{"compound": "cubic CoCuAl2", "space_group": "No. 225", "method": "r2SCAN", "lowest q = 0 optical phonon frequency ν_opt (minus sign if imaginary) [cm^-1]": 165.4, "electron-phonon coupling strength λ": 0.355, "electron mean free path at 300 K [nm]": 10.88}
{"compound": "bct In", "system": "under 2 GPa pressure", "experimental value": "In (slightly distorted fcc, I4/mmm) at ambient pressure: resistivity 8.33 μΩ cm (273 K, conductivity)", "method": "PBEsol", "ρ(300 K) [uOhm cm]": 6}
{"compound": "wurtzite ZnO", "space_group": "No. 186", "system": "-1% [0001] uniaxial strain", "experimental value": "unstrained ZnO (P63mc): volume 11.90 Å³/atom (298 K, diffraction)", "method": "PBEsol+D3", "cell volume per atom [Å3/atom]": 12}
{"compound": "cubic V3Cr", "space_group": "No. 225", "method": "LDA", "remark": "doubtful", "alloy formation energy referenced to the Im-3m phases of vanadium and chromium [meV per atom]": -32.19}
{"compound": "cubic LiScAl6", "space_group": "No. 225", "method": "MS2", "theoretical electronic band gap [eV]": 0.0}
{"compound": "α-Tl", "method": "PBE", "density of states within about 0.2 eV of the Fermi energy [states/eV per atom]": 0.447, "mean Fermi speed [10⁵ m/s]": 10.56}
{"compound": "NaBi", "space_group": "P4/mmm", "method": "r2SCAN", "density of states within about 0.2 eV of the Fermi energy [states/eV per atom]": 0.333, "mean Fermi speed [10⁵ m/s]": 12.06}
{"compound": "fluorite-type CoSi2", "space_group": "No. 225", "system": "-1% [001] uniaxial strain", "experimental value": "unstrained CoSi2 (Fm-3m): plasma energy 5.8 eV (optical)", "method": "PBEsol", "density of states within about 0.2 eV of the Fermi energy [states/eV per atom]": 0.339, "mean Fermi speed [10⁵ m/s]": 7.523, "direction-averaged Drude plasma frequency [eV]": 6.463, "free-carrier plasma energy in the ab plane [eV]": 6.496, "c-axis Drude plasma frequency [eV]": 6.397, "direction-averaged ρλ [10⁻¹⁶ Ω m²]": 9.221}
{"compound": "rhombohedral ordered MgSi0.5Ge0.5O3", "space_group": "No. 146", "method": "PET-OMAD-S (machine-learned potential)", "G_Hill [GPa]": 107.6, "E_Hill [GPa]": 270.1, "highest Γ-point phonon frequency of the simulation cell [cm^-1]": 726.1, "energy relative to the composition-weighted average of MgGeO3 and MgSiO3 in their R-3 forms [meV per atom]": 6.480, "Hill-averaged Poisson ratio": 0.255, "polycrystalline longitudinal sound velocity [km s⁻¹]": 8.651}
{"compound": "LiBGeS4", "space_group": "I-4", "method": "r2SCAN+D3(BJ)", "cell volume per atom [Å3/atom]": 19}
{"compound": "trigonal HfMoN", "space_group": "No. 156", "method": "PBEsol", "remark": "without LO-TO splitting", "highest phonon wavenumber at q = 0 (without LO–TO splitting) [cm^-1]": 572}
{"compound": "cubic ordered Na0.75Li0.25Br", "space_group": "No. 221", "method": "PBE", "hole conductivity effective mass (directional harmonic mean) [m_0]": 1.014, "G_Hill [GPa]": 12.13, "E_Hill [GPa]": 30.45, "highest Γ-point phonon frequency of the simulation cell [cm^-1]": 157.4, "Hill-averaged Poisson ratio": 0.255, "polycrystalline longitudinal sound velocity [km s⁻¹]": 3.421}
{"compound": "NaAg2", "space_group": "Fd-3m", "method": "PBEsol", "formation enthalpy [eV per atom]": -0.1}
{"compound": "C15 TaV2", "space_group": "No. 227", "experimental value": "volume 15.29 Å³/atom (diffraction)", "method": "PBEsol", "cell volume per atom [Å3/atom]": 15}
{"compound": "tetragonal ScAu2", "space_group": "No. 139", "method": "WC", "density of states within about 0.2 eV of the Fermi energy [states/eV per atom]": 0.350, "mean Fermi speed [10⁵ m/s]": 5.802}
{"compound": "cubic Cs3Bi", "space_group": "No. 225", "experimental value": "band gap 0.55 eV (β)", "method": "GW (G0W0@PBE)", "theoretical electronic band gap [eV]": 0.9}
{"compound": "trigonal Ta2B", "space_group": "No. 164", "method": "PET-OMat-S (machine-learned potential)", "formation enthalpy [eV per atom]": -0.4}
{"compound": "w-BN", "space_group": "No. 186", "method": "mBJ", "hole conductivity effective mass (directional harmonic mean) [m_0]": 0.715}
{"compound": "tetragonal ordered W0.5Mo0.5GeSi", "space_group": "No. 123", "method": "MACE-MPA-0 (machine-learned potential)", "bulk modulus K [GPa]": 202}
{"compound": "RbBr", "space_group": "Fm-3m", "system": "on the lattice of KBr", "experimental value": "unstrained RbBr (Fm-3m): band gap 7.7 eV (single crystal)", "method": "HSE06@PBE", "theoretical electronic band gap [eV]": 5.9}
{"compound": "rock-salt ScAs", "system": "(001) plane strained biaxially by +2.4%, remaining dimensions unchanged", "experimental value": "unstrained ScAs (Fm-3m): resistivity 219 μΩ cm (powder, 300 K, four-lead)", "method": "r2SCAN", "lowest q = 0 optical phonon frequency ν_opt (minus sign if imaginary) [cm^-1]": 198.3, "phonon-limited basal-plane resistivity at 300 K [uOhm cm]": 24.24, "phonon-limited electrical resistivity ρ_c at 300 K [uOhm cm]": 21.07, "electron-phonon coupling strength λ": 0.106, "electron mean free path at 300 K [nm]": 27.30}
{"compound": "rock-salt PbSe", "space_group": "Fm-3m", "experimental value": "bulk modulus 47.9 GPa (rock salt, 298 K, high-pressure neutron powder diffraction)", "method": "PBE", "bulk modulus K [GPa]": 47}
{"compound": "antifluorite Rb2Se", "space_group": "Fm-3m", "method": "PBEsol+SOC", "hole conductivity effective mass (directional harmonic mean) [m_0]": 2.429}
{"compound": "tetragonal ordered Rb0.5K0.5Cl", "space_group": "No. 123", "method": "PET-OMAD-S (machine-learned potential)", "cell volume per atom [Å3/atom]": 33}